DFT results

formula, space group, case, experimental value, functional, remark, result
InGaNAs, #156, "(11-20)-oriented surface, 5.6 Å thick film", -, DFT-PBE, -, theoretical smallest direct gap 0.678 eV
TiMoSi4, #22, -, -, DFT (LDA), -, formation energy -0.60 eV per atom
Al3BSb4, #215, -, -, DFT-PBE, -, energy of mixing from BSb and AlSb in the F-43m structure 112.2 meV/atom
MnFe3, #123, -, -, DFT-PBEsol, -, density of states within about 0.4 eV of the Fermi level 1.082 states/eV per atom; spin polarisation near the Fermi level 40.33 %; largest spin moment on one atom 2.301 μB
ordered Sn0.5Si0.5O2, #7, "neutral native O interstitial (O_i), 24-site supercell, all Δμ = 0 relative to the elemental phases", -, SCAN, doubtful: it includes the strain energy of another functional's geometry, formation energy 1.29 eV
BaFe2Se3, Pnma, -, "volume = 25.21 Å³/atom (300 K, diffraction)", SevenNet-0 (machine-learned potential), not the ground state, volume 25.2 Å³ per atom
Al3GaTe2Se2, -, 2D slab, -, DFT-PBEsol, -, formation energy -0.42 eV per atom
TiVSi4, #38, -, -, DFT-PBE, -, density of states within about 0.2 eV of the Fermi level 0.492 states/eV per atom
InAl3N4, P3m1, -, -, HSE06@PBE, -, theoretical band gap 2.58 eV
Mg10CdPb, P-62m, "(10-10) surface, 4.8 Å film", -, DFT (LDA), -, work function 3.08 eV
Ca2SnGe2, #127, "Sb-on-Ge substitution (Sb_Ge), 12.5% Sb doping", -, DFT-PBEsol, -, density of states within about 0.4 eV of the Fermi level 0.357 states/eV per atom
BiSbSeTe2, #6, -, -, r2SCAN+D3(BJ), -, formation energy -0.25 eV per atom